Experiment gives ZnSO4 (Pnma) at ambient pressure a volume of 11.55 Å³/atom (diffraction). When zinc sulfate (space group F-43m) (4.5 GPa) is calculated with SevenNet-l3i5 (machine-learned potential), the mean atomic volume is 19 Å³/atom.